DFT results

Task: estimate the DFT (PBE) result for As [I4/mcm].
Answer: atomic volume 21.4 A^3/atom
In experiments on As (R-3m), the volume is 21.33 Å³/atom (78 K, diffraction).

Task: estimate the DFT (PBEsol) result for Ir₂P₂Th [P4/nmm].
Answer: atomic volume 16.5 A^3/atom

Task: estimate the r2SCAN meta-GGA result for LiBeAs [F-43m].
Answer: atomic volume 14.3 A^3/atom
Experiment gives LiBeAs (P4/nmm) a volume of 14.57 Å³/atom (diffraction).

Task: estimate the r2SCAN+U+rVV10 result for NiMnF6 [R-3].
Answer: atomic volume 11.1 A^3/atom

Task: estimate the DFT (PBE) result for HfLa₄Mn₃O₁₂ [P1̄].
Answer: atomic volume 13.2 A^3/atom

Task: estimate the HSE06 hybrid DFT result for Li₄O₄Ti [P4/nmm].
Answer: atomic volume 12.2 A^3/atom

Q: What does r2SCAN meta-GGA give for F₆GaSc [R3̄] (NSP calculation)?
A: The atomic volume is 13.3 A^3/atom.

Task: estimate the r2SCAN meta-GGA result for AgNa₄O₆Te [C2/m].
Answer: atomic volume 12.4 A^3/atom

Task: estimate the r2SCAN meta-GGA result for Cd₃Cs₂KP₃ [P6̄2m].
Answer: atomic volume 31.5 A^3/atom

Q: What does r2SCAN+rVV10 give for RuSb₄U₂ [P4̄m2]?
A: The atomic volume is 25.5 A^3/atom.

Task: estimate the r2SCAN meta-GGA result for olivine-type Mg₂S₄Si [Pnma].
Answer: atomic volume 20.0 A^3/atom

Q: What does r2SCAN+U+rVV10 give for CrKO₂ [R3̄m]?
A: The atomic volume is 11.9 A^3/atom.
Measurements on it find a volume of 11.97 Å³/atom (diffraction).

Task: estimate the r2SCAN meta-GGA result for BiCaClO₂ [I4mm].
Answer: atomic volume 18.7 A^3/atom

Task: estimate the r2SCAN meta-GGA result for Rb2K4O3 [C2/m].
Answer: atomic volume 22.9 A^3/atom

Task: estimate the r2SCAN+rVV10 result for LiMnSb [F4̄3m].
Answer: atomic volume 22.1 A^3/atom

Task: estimate the r2SCAN meta-GGA result for B₄ReVW₂ [Pmm2].
Answer: atomic volume 9.9 A^3/atom

Task: estimate the r2SCANh result for Ba₂MnO₃ [C222₁].
Answer: atomic volume 17.5 A^3/atom
As measured, Ba2MnO3 (Cc) has a volume of 17.88 Å³/atom (diffraction).

Q: What does r2SCAN meta-GGA give for Al₃GaNb₂Zr₃ [P6₃/mcm]?
A: The atomic volume is 18.5 A^3/atom.

Task: estimate the HSEsol result for Ba₅S₁₅Ta₄ [C2/c].
Answer: atomic volume 23.7 A^3/atom

Task: estimate the r2SCAN meta-GGA result for KORb [P6̄2m].
Answer: atomic volume 21.2 A^3/atom

Q: What does r2SCAN+U give for KMnO₈Sn₃ [Cm]?
A: The atomic volume is 13.2 A^3/atom.

Q: What does r2SCAN+rVV10 give for ClGdO [R3̄m]?
A: The atomic volume is 19.9 A^3/atom.

Task: estimate the r2SCAN meta-GGA result for BaPbFe2O6 [P4/mmm].
Answer: atomic volume 11.9 A^3/atom

Q: What does r2SCAN+rVV10 give for I₄Nb [Cmc2₁]?
A: The atomic volume is 36.5 A^3/atom.